First-principles data

PdIn16Ge16Te47 (Cm) by r²SCAN+rVV10 => atomic volume 32 Å^3/atom
Sr2ErBiO6 (P21/c) by r²SCAN => atomic volume 15 Å^3/atom
HfGaGe (hafnium gallium germanide) (Cmcm) by r²SCAN => atomic volume 18 Å^3/atom
YMoB4 (Pbam) by HSE => atomic volume 10 Å^3/atom [measured: volume 10.51 Å³/atom (diffraction)]
Bi3FeO7 (C2221) by r²SCAN+rVV10 => atomic volume 13 Å^3/atom
BaGdCl5 (barium gadolinium chloride) (C2/c) by r²SCAN+rVV10 => atomic volume 26 Å^3/atom
intermetallic ZrCoIn (P-62m) by r²SCAN+rVV10 => atomic volume 18 Å^3/atom
CaHf3N4 (Pm-3m) by r²SCAN => atomic volume 12 Å^3/atom